First-principles data

[rev-vdW-DF2] C3S2 (space group Cmce): formation enthalpy = 0.65 eV atom⁻¹
[r2SCAN+rVV10] CmHBr₂ (space group P6₃/mmc, hexagonal): formation enthalpy = -1.66 eV atom⁻¹
[r2SCAN] V₂Ni₃Si (space group R-3m, rhombohedral): formation enthalpy = -0.43 eV atom⁻¹
[r2SCAN] BiTeI (space group P3m1): formation enthalpy = -0.42 eV atom⁻¹; vs expt.: formation enthalpy = -82.58 kJ/mol (298 K, EMF data of Aliev and Babanly 2008)